Simulation summary

At the DFT-PBEsol level, palladium substituting for germanium in hexagonal GeO2 (1 in 9) shows an energy of substitution of 6.87 eV.

According to DFT-PBEsol, Cd3HgZnS5 in No. 160 (remark: without LO-TO splitting) has a highest-frequency Γ mode without LO–TO splitting of 322 cm^-1.

At the PET-OMat-S (machine-learned potential) level, gallium substituting for aluminum (site 2 of 2) in MnFeAl2 in No. 119 (1 in 18) shows an energy of substitution of 0.28 eV.

According to rMS-RPBEl, BaMnRuP2 in No. 119 (remark: doubtful: it includes the strain energy of another functional's geometry) has an enthalpy of formation of -0.79 eV atom⁻¹.

According to DFT-HSE06, Ti2Pt2S5O3 in No. 8 has a computed bandgap of 0.00 eV.

At the DFT (LDA) level, the (001) surface of K2Pd3Te4 in No. 69 (13.5 Å film) shows a computed min. direct gap of 0.596 eV.

At the BEEF-vdW level, zirconium substituting for gallium in B2 CoGa (1 in 16) shows a density of states N(E) averaged over approximately EF ± 0.4 eV of 0.577 states/eV per atom, a spin polarization near the Fermi level of 13.61 %, a net spin magnetic moment per cell of 2.847 μ_B and a maximum local spin moment of 0.218 μ_B.

As measured, bulk LaRuSn3 (Pr3Rh4Sn13 type, Pm-3n) has a band gap of 0 eV (a metal, no gap). According to DFT-HSE06, the (100) surface of LaRuSn3 in No. 107 (4.7 Å film) has a computed bandgap of 0.00 eV.

At the DFT-PBEsol level, a neutral calcium vacancy in CaPdIn5 in No. 123 (28-atom cell) (remark: doubtful) shows a density of states N(E) averaged over approximately EF ± 0.4 eV of 0.369 states/eV per atom.

According to DFT-HSE06, the (110) surface of TaNbMoMn in No. 216 (11.0 Å film) has a magnetic moment per atom of 0.42 μB per atom.

At the r²SCAN+SOC level, Cd substituting for Bi in LaCu2BiO2Se2 in P4mm (1 in 4) shows a computed largest energy gap near the Fermi level of 0.792 eV and a computed HOMO-LUMO gap of 0.000 eV.

At the DFT-PBEsol level, Mg4BeZnS4Se2 in No. 38 shows a ρ of 3.654 g/cm^3, a mean nearest-neighbour (NN) spacing of 2.443 angstrom, an a-axis lattice constant of 5.205 angstrom, a cell length b of 5.209 angstrom, a lattice parameter c of 15.35 angstrom and an average distance from Zn to its 6 nearest neighbors of 2.585 angstrom.

In experiments on ZnSe (zincblende, F-43m), the band gap is 2.67 eV. According to DFT-HSE06, ZnSe in No. 36 has a computed bandgap of 2.38 eV.

At the DFT-PBEsol level, the (11-20) surface of CsRhSe2 in No. 164 (11.6 Å film) shows an ionisation energy of 3.04 eV.

At the DFT-r2SCAN level, the (110) surface of TiWN in No. 109 (6.0 Å film) shows a mean nearest-neighbour (NN) spacing of 1.975 angstrom, a separation of the film's two opposite outermost atomic planes of 4.593 angstrom and a minimum nearest-neighbour distance of 1.873 angstrom.

According to rev-vdW-DF2, a neutral gallium interstitial in BaAuZn2Ga in No. 107 (25-atom cell, from the pure elements) (remark: doubtful: it includes the strain energy of another functional's geometry) has a defect formation energy of 1.15 eV.

According to DFT-r2SCAN, La3Ga3Al in No. 2 has a density of states N(E) averaged over approximately EF ± 0.4 eV of 0.641 states/eV per atom.

Experimentally, bulk PbSe0.5Te0.5 (alloy, Fm-3m) has a band gap of 0.3 eV (300 K, optical gap). According to DFT-PBEsol, the (100) surface of Pb2SeTe in No. 31 (4.5 Å film) has a computed min. direct gap of 1.325 eV.

At the r²SCAN+D3(BJ) level, chlorine substituting for selenium in CdInAlSe4 in No. 82 (1 in 20) (remark: doubtful: the moment doesn't fit the electron count, so bands are partly filled on this k-mesh) shows a computed largest energy gap near the Fermi level of 1.449 eV and a computed HOMO-LUMO gap of 0.000 eV.

According to GW (G0W0 from r²SCAN), HgZnSe2 in No. 1 has a computed largest energy gap near the Fermi level of 0.631 eV and a computed HOMO-LUMO gap of 0.631 eV.

According to DFT-r2SCAN, a neutral Hf vacancy in HfZr2MoN4 in P3m1 (32-atom cell, from the pure elements) has a defect formation energy of 1.79 eV.

At the rVV10 level, scandium substituting for germanium in GeS2 in No. 137 (1 in 8) (remark: doubtful: the moment doesn't fit the electron count, so bands are partly filled on this k-mesh) shows a net spin magnetic moment per cell of 0.768 μ_B and a maximum local spin moment of 0.077 μ_B.

According to DFT-PBEsol, Au4SiSb11Se12 in No. 8 has a density of states N(E) averaged over approximately EF ± 0.4 eV of 0.345 states/eV per atom.

At the PBEsol+SOC level, the (100) surface of BaPt2Al2 in P4/nmm (6.6 Å film) (remark: doubtful: it includes the strain energy of another functional's geometry) shows a surface energy γ of 0.97 J/m2.